Simulation summary

| Formula | Space group | System | Functional | Result | lab value |
|---|---|---|---|---|---|
| rock-salt RbH | Fm-3m | - | PBEsol | incompressibility 12 GPa | bulk modulus = 10 GPa (powder, high-pressure X-ray diffraction) |
| w-BN | P63mc | - | PBE | θD^el 1892 K | Debye temperature = 1460 K (w-BN (wurtzite)) |
| fluorite CdF2 | - | at 12 gigapascals | LDA | hole conductivity effective mass (directional harmonic mean) 2.719 m_0 | - |
| AuGa2 | Fm-3m | +3% uniaxial strain along [001] | CHGNet 0.3.0 (machine-learned potential) | E(ε) − E(0) 0.445 meV/atom; tension-positive uniaxial stress 0.147 GPa | - |
| Cs2RbCl3 | P-3m1 | - | PBEsol | ΔHf -2.0 eV/atom | - |
| RbLiSe | P4/nmm | lattice fixed to that of RbLiS | PBEsol | CBM effective mass 0.26 m_0 | - |
| ordered CuI0.25Br0.75 | P-43m | - | PET-OMAD-S (machine-learned potential) | average volume per atom 23 Å3/atom | - |
| tetragonal CaC2 | - | +1.5% [110] uniaxial strain | PW91 | E(ε) − E(0) 0.882 meV/atom; tension-positive uniaxial stress 1.296 GPa | - |